[DFT (r2SCAN)] VFeRh14 (space group P4/mmm), neutral Rh vacancy (site 1 of 5), 32-atom cell: mean outward shift of the defect site's first shell of neighbours = -0.024 Å, largest shift of a host atom = 0.027 Å
[DFT-PBEsol] Zn3Mg3S4Se2 (space group Cm, No. 8), neutral magnesium antisite on the selenium site (Mg_Se) (next to 1 Mg and 3 Zn), calculated in a cell of 36 atoms: theoretical widest gap near the Fermi level = 1.024 eV, theoretical gap between filled and empty levels = 1.024 eV
[DFT (r2SCAN)] VMnYSi2 (space group I-4m2, No. 119) (remark: doubtful): volume = 16.8 Å³ per atom
[r2SCAN+rVV10] Sc4AsSe4 (space group I4/m, No. 87): density of states within about 0.2 eV of the Fermi level = 0.314 states/eV per atom
[LDA+U] alpha-copper(II) orthovanadate, phosphorus at the vanadium position (P_V), 1 in every 4 substituted: theoretical widest gap near the Fermi level = 1.199 eV, theoretical gap between filled and empty levels = 1.199 eV; vs expt.: undoped Cu3V2O8 (P-1): band gap = 2.18 eV (powder, diffuse reflectance)
[DFT (r2SCAN)] YMnCo4 (space group F-43m), neutral Y vacancy, 24-atom cell: density of states within about 0.4 eV of the Fermi level = 0.763 states/eV per atom, spin polarisation near the Fermi level = -67.07 %, largest spin moment on one atom = 3.986 μB
[DFT (r2SCAN)] Au3BaSi (space group I4mm, No. 107), lithium at the gold position (Li_Au) (9-fold site), 1 in every 15 substituted: density of states within about 0.4 eV of the Fermi level = 0.369 states/eV per atom
[DFT-PBEsol] AgFe2S3 (010) (space group P21/c, No. 14), d_slab = 9.2 Å (remark: doubtful): density of states within about 0.2 eV of the Fermi level = 0.466 states/eV per atom, largest spin moment on one atom = 2.404 μB
[DFT (r2SCAN)] CaYNi2As2 (space group P-3m1), neutral Ca vacancy, 24-atom cell, from the pure elements: formation energy = 3.81 eV
[DFT-PBEsol] CuPdHf4 (110) (space group P4/mmm, No. 123), d_slab = 6.7 Å: density of states within about 0.2 eV of the Fermi level = 1.091 states/eV per atom
[DFT-PBEsol] Cu3Pd2Y2 (space group C2/m, No. 12): density of states within about 0.2 eV of the Fermi level = 0.487 states/eV per atom
[PET-MAD-S 1.6 (machine-learned potential)] PtTiBa (space group P4/nmm, No. 129): lowest optical phonon at the zone centre (negative if imaginary) = 64.20 cm⁻¹
[hybrid DFT (HSE06)] cadmium silicon phosphide chalcopyrite, tungsten at the cadmium position (W_Cd), 1 in every 8 substituted: theoretical gap between filled and empty levels = 0.935 eV
[r2SCAN+D4] Bi2S2Se, arsenic at the selenium position (As_Se) in a sheet, 1 in every 7 substituted: substitution energy = 1.99 eV
[DFT-PBEsol] Au5Zn4Ge (space group P4/mmm), (110) surface, 9.1 Å film: surface energy = 0.83 J/m²
[DFT-PBEsol] Ni5Co4 (100) (space group I4/mmm, No. 139), d_slab = 11.0 Å: density of states within about 0.2 eV of the Fermi level = 1.180 states/eV per atom, spin polarisation near the Fermi level = -70.71 %, largest spin moment on one atom = 1.920 μB
[r2SCAN+SOC] ZnLaSi (110) (space group I41md, No. 109), d_slab = 4.5 Å (remark: doubtful: it includes the strain energy of another functional's geometry): surface energy = 1.16 J/m²
[HSE12s] Zn3NiRh2 (10-10) (space group P-3m1, No. 164), d_slab = 10.8 Å: density of states within about 0.2 eV of the Fermi level = 0.445 states/eV per atom
[DFT (r2SCAN)] PtSe (110) (space group P42/m, No. 84), d_slab = 11.9 Å: surface energy = 1.24 J/m²
[hybrid DFT (HSE06)] Pd3PtW2, film with its surfaces parallel to the (110) planes, approximately 9 Å thick, indexed in the unit cell of the ordered structure: theoretical band gap = 0.00 eV
[HSE12s] Nb2CN (110) (space group Cmc21, No. 36), d_slab = 12.4 Å: density of states within about 0.2 eV of the Fermi level = 0.344 states/eV per atom
[DFT (r2SCAN)] InCuAg2S4 (100) (space group I-4, No. 82), d_slab = 11.2 Å: density of states within about 0.2 eV of the Fermi level = 0.441 states/eV per atom
[WC] Ni2Co5Fe7 (space group P4/mmm, No. 123), platinum at the iron position (Pt_Fe) (site 4 of 4), 14.3% Pt doping: density of states within about 0.4 eV of the Fermi level = 0.859 states/eV per atom, spin polarisation near the Fermi level = -59.69 %, net spin moment of the cell = 27.05 μB, largest spin moment on one atom = 2.782 μB
[DFT (r2SCAN)] AgNi4La2Si3 (space group P-4m2, No. 115), neutral nickel antisite on the lanthanum site (Ni_La), calculated in a cell of 30 atoms: density of states within about 0.4 eV of the Fermi level = 0.581 states/eV per atom